DFT results

## MgZnS2 (Pmc21)
GGA-PBEsol results
wavenumber of the lowest-lying optical phonon at the Brillouin zone centre (negative if imaginary): 63.40 cm⁻¹
average lattice thermal conductivity at 300 K: 12.85 W m-1 K-1
lattice thermal conductivity (κ$_{xx}$ + κ$_{yy}$ + κ$_{zz}$)/3 at 300 K with one isotope per element: 13.32 W m-1 K-1

## CdGaSbTe (R3m), +1.5% biaxial strain in the (0001) plane
optB88-vdW results
volume per atom: 34 Å³ per atom

## orthorhombic CrWB$_{2}$ (Amm2)
GGA-PBEsol results
formation energy from the elements: -0.5 eV/atom

## half-Heusler VCoSn (F-43m)
r2SCAN meta-GGA results
bulk modulus B$_{0}$: 163 GPa

## CdSiN2 (I-42d)
vdW-DF3-opt1 results
volume per atom: 12 Å³ per atom

## monoclinic Sn$_{4}$SSe$_{2}$Te (P2/m)
PET-MAD-S 1.6 (machine-learned potential) results
remark: without LO-TO splitting
highest Γ-point phonon frequency: 145 cm⁻¹

## delafossite PdCoO2 (R-3m), at 2.5 GPa
PBEsol+DMFT results
computed band gap: 0.0 eV
observed: PdCoO2 (delafossite, R-3m) at ambient pressure: band gap = 0 eV (metallic, no gap)

## tetragonal ZnMg$_{5}$O$_{6}$ (P-4m2), pressure: 6 GPa
optPBE-vdW results
computed lowest direct band-gap energy E$_{dir}$: 2.540 eV